DFT results

CHGNet 0.3.0 (machine-learned potential) run on CsCl-type TlBr in Pm-3m finished: average volume per atom = 33.1 Å³ per atom; vs measured: volume 31.52 Å³/atom (diffraction)
PBEsol run on SrAl2HfO6 in R32 finished: a-axis lattice constant = 5.253 angstrom, cell parameter along the c axis = 12.73 angstrom, mass per unit volume = 6.816 g cm⁻³, average nearest-neighbor distance ⟨dNN⟩ = 1.953 angstrom, minimum first-shell coordination distance d_min of O = 1.852 angstrom, longest O–X distance (X = first-shell neighbor) = 2.049 angstrom
LDA run on Ag1 H8 Sc1 Tl4 in Cmmm, no. 65 finished: formation energy from the elements = 0.20 eV per atom
PBEsol run on Ca4 Hf1 N4 in P-1, no. 2, +2% biaxial strain in the (100) plane, other dimensions held finished: harmonic mean of the directional hole effective masses = 2.286 m_0, strain-induced change in total energy = 8.512 meV atom⁻¹, average of the two in-plane principal stresses (tension taken as positive) = 4.129 GPa
PBEsol run on antifluorite lithium telluride, at 1.5 GPa finished: average volume per atom = 21.1 Å³ per atom; vs measured: Li2Te (Fm-3m) at ambient pressure: volume 22.93 Å³/atom (diffraction)
PBE+D3(BJ) run on Al4 S1 Se3 in P3m1, no. 156 finished: C13 = 9.49 GPa, C33 = 36.99 GPa, C44 = 8.48 GPa
PBE run on Ge2 Pb1 Si1 in Pmm2, no. 25 finished: calculated band gap = 0.00 eV
PBEsol run on Ag2 In1 Sb1 in P4/mmm, no. 123 finished: average volume per atom = 20.7 Å³ per atom
PBE run on As2 Bi1 Cd3 N1 in P-6m2, no. 187, at 1.5 GPa finished: average volume per atom = 26.8 Å³ per atom
PBEsol run on Hf2Zr3O10 in I4/mmm finished: average volume per atom = 10.7 Å³ per atom
PBEsol0 run on zinc-blende gallium(III) phosphide, -2% biaxial strain in the (110) plane finished: calculated band gap = 2.46 eV; vs measured: GaP (F-43m): band gap 2.24 eV (p-type)
HSE06@PBE run on beta-silicon nitride, at 15 GPa finished: calculated direct band gap = 6.258 eV; vs measured: Si3N4 (c (cubic), Fd-3m) at ambient pressure: band gap 4.8 eV